[SevenNet-0 (machine-learned potential)] skutterudite iridium triantimonide, ε_[111] = -2.4%, uniaxial: lowest optical phonon at the zone centre (negative if imaginary) = 51.29 cm⁻¹
[DFT (PBE)] Cu1 Li1 S1 (P6₃/mmc): calculated smallest direct gap = 0.764 eV
[DFT (r2SCAN)] V₅B₂Si T2 phase, ε_[110] = -2%, uniaxial: volume = 10.9 Å³ per atom [experiment: unstrained V5B2Si (I4/mcm): volume = 11.38 Å³/atom (diffraction)]
[DFT (LDA)] TlTaSe4 (P-6m2): density of states within about 0.2 eV of the Fermi level = 0.840 states/eV per atom